First-principles data

ordered CdSe<sub>0.75</sub>S<sub>0.25</sub> in Pm-3m, cubic / DFT-PBE / theoretical density: 6.543 g/cm³ / mean nearest-neighbor separation: 2.836 Å / a: 5.671 Å / average of the 6 shortest interatomic distances from the Cd site: 2.836 Å
L10 AuAg in P4/mmm, tetragonal / DFT-PBE / density of states within about 0.4 eV of the Fermi energy: 0.299 states/eV per atom / energy difference ΔE with respect to the R-3m ordered configuration: -16.14 meV/atom
PbSi<sub>7</sub>C<sub>8</sub> in Pm, monoclinic / DFT-PBEsol / mean atomic volume: 11.2 Å3/atom
chromium sulfur bromide in Pmmn, orthorhombic / vdW-DF / maximum local spin moment: 2.966 μB [experiment: ordered moment = 3.09 μB (for Cr, at 1.8 K, by neutron diffraction, on a powder)]
ordered Mg<sub>0.5</sub>Cd<sub>0.25</sub>Zn<sub>0.25</sub>Te in Pm, monoclinic / DFT-PBE / average of the 4 shortest interatomic distances from the Te site: 2.797 Å
GeBi<sub>2</sub>Te<sub>4</sub> in R-3m, rhombohedral, under 8 GPa pressure / rVV10 / mean atomic volume: 29.3 Å3/atom [experiment: GeBi2Te4 (R-3m) at ambient pressure: volume = 29.61 Å³/atom (diffraction)]
Ba<sub>3</sub>Mn<sub>2</sub>Se<sub>8</sub> in R-3m, rhombohedral / revPBE / density of states within about 0.4 eV of the Fermi energy: 0.403 states/eV per atom / near-E<sub>F</sub> spin polarization: 84.51 % / maximum local spin moment: 1.952 μB
In<sub>2</sub>GaSb<sub>3</sub> in P3m1, trigonal, under biaxial strain of +3% in the (10-10) plane / SevenNet-l3i5 (machine-learned potential) / E<sub>strain</sub>: 10.57 meV/atom / ⟨σ<sub>∥</sub>⟩ (tension positive): 1.626 GPa
AuIn2 in Fm-3m / optB88-vdW / density of states within about 0.2 eV of the Fermi energy: 0.350 states/eV per atom / average Fermi velocity: 11.55 10⁵ m/s / isotropic shear modulus μ (Hill approximation): 15.87 GPa / Young's modulus E in the Hill approximation: 43.25 GPa / single-crystal elastic constant C11: 72.97 GPa / single-crystal elastic constant C12: 42.40 GPa
ordered Ge<sub>0.5</sub>Si<sub>0.5</sub>O<sub>2</sub> in P-6m2, hexagonal / DFT-PBEsol / electron band mass: 0.52 m_e
Cs<sub>2</sub>PbGeBr<sub>6</sub> in Fm-3m, cubic, in the unit cell of Cs<sub>2</sub>PbGeCl<sub>6</sub> / DFT-r2SCAN / computed minimum vertical band gap: 0.599 eV
YSc<sub>2</sub>InN<sub>4</sub> in P2/m, monoclinic, shear strain of +4.5% between the [100] and [010] directions / DFT-HSE06 (remark: doubtful: it includes the strain energy of another functional's geometry) / E<sub>strain</sub>: 11.22 meV/atom
Mg<sub>3</sub>Y<sub>2</sub>Sb<sub>4</sub> in P-43m, cubic / DFT-PBE / electron band mass: 0.43 m_e
PdSbI in Pca21, -1.5% biaxial strain in the (001) plane / PBE+D3(BJ) / density of states within about 0.4 eV of the Fermi energy: 0.516 states/eV per atom / E<sub>strain</sub>: 2.648 meV/atom / ⟨σ<sub>∥</sub>⟩ (tension positive): -1.263 GPa
ZrNb2N3 in Immm, +1% biaxial strain in the (001) plane / DFT-PBEsol / density of states within about 0.2 eV of the Fermi energy: 0.408 states/eV per atom / E<sub>strain</sub>: 3.651 meV/atom / ⟨σ<sub>∥</sub>⟩ (tension positive): 5.332 GPa
HfTeSe in P3m1, trigonal / PBE+D3(BJ) / theoretical density: 8.048 g/cm³ / mean nearest-neighbor separation: 2.735 Å / a: 3.795 Å / c-axis lattice parameter: 6.371 Å / average of the 6 shortest interatomic distances from the Hf site: 2.771 Å
Cs<sub>2</sub>SnCdI<sub>6</sub> in P4/m, tetragonal / PET-OMat-S (machine-learned potential) / formation energy from the elements: -1.08 eV atom⁻¹
ordered CsCl<sub>0.6</sub>Br<sub>0.4</sub> in Cmmm, orthorhombic / DFT-PBE (remark: doubtful: it includes the strain energy of another functional's geometry) / formation energy from the elements: -1.90 eV atom⁻¹
La<sub>3</sub>Tl in Pm-3m, cubic, under biaxial strain of +1.2% in the (001) plane / DFT-r2SCAN / theoretical density: 7.846 g/cm³ / mean nearest-neighbor separation: 3.580 Å / shortest Tl–neighbor distance in the first coordination shell: 3.580 Å / longest Tl–X distance (X = first-shell neighbor): 3.627 Å / strain component in the direction normal to (001): -1.443 %
ordered In<sub>0.75</sub>Ga<sub>0.25</sub>Te in I422, tetragonal / DFT (LDA) (remark: doubtful: the gap is so narrow that the bands may be crossed or inverted) / computed minimum vertical band gap: 0.150 eV
Sr<sub>2</sub>HfSnO<sub>6</sub> in I4/m, tetragonal, under biaxial strain of -3% in the (001) plane / DFT-HSE06 / computed minimum vertical band gap: 6.427 eV
RbF in P63/mmc / B3LYP / computed minimum vertical band gap: 6.904 eV [experiment: RbF (rock salt, Fm-3m): band gap = 10.3 eV (mostly low-temperature values)]
TiGeO4 in Pmmm, -2% uniaxial strain along [100] / PET-MAD-S 1.6 (machine-learned potential) / mean atomic volume: 9.8 Å3/atom
sodium disulfide in Pm-3m, cubic, under 6 GPa pressure / DFT-PBEsol / computed bandgap energy: 0.00 eV
CuBiSeCl<sub>2</sub> in Cmcm, orthorhombic, in the unit cell of CuBiSCl<sub>2</sub> / rev-vdW-DF2 / electron band mass: 0.37 m_e
TaZrS<sub>3</sub>Te in P3m1, trigonal / r2SCAN+D3(BJ)-ATM / formation energy from the elements: -1.21 eV atom⁻¹
YRh<sub>2</sub>Si<sub>2</sub> in I4/mmm, tetragonal / MACE-MPA-0 (machine-learned potential) (remark: without LO-TO splitting) / maximum zone-center phonon frequency (no LO-TO splitting): 416 cm^-1
ordered W<sub>0.25</sub>Mo<sub>0.75</sub>O<sub>3</sub> in Pm, monoclinic, under biaxial strain of -2.4% in the (001) plane / rVV10 / strain component in the direction normal to (001): 4.149 %
MoNb<sub>2</sub>CN<sub>2</sub> in P3m1, trigonal / SCAN (remark: doubtful: it includes the strain energy of another functional's geometry) / formation energy from the elements: -0.68 eV atom⁻¹
Li<sub>2</sub>CdSnSi<sub>2</sub> in R3m, rhombohedral, in the unit cell of Li<sub>2</sub>CdSnGe<sub>2</sub> / DFT-r2SCAN / computed bandgap energy: 0.00 eV
wurtzite gallium(III) phosphide / PBEsol+D3(BJ) / minimum optical phonon frequency ω<sub>min</sub> at the Γ point (imaginary modes negative): 69.31 cm^-1
ordered Ge<sub>0.25</sub>Si<sub>0.75</sub>O<sub>2</sub> in Immm, orthorhombic, under biaxial strain of +3% in the (010) plane, other dimensions fixed / DFT-r2SCAN / directionally averaged hole effective mass (harmonic mean): 1.313 m_e / E<sub>strain</sub>: 35.33 meV/atom / ⟨σ<sub>∥</sub>⟩ (tension positive): 21.50 GPa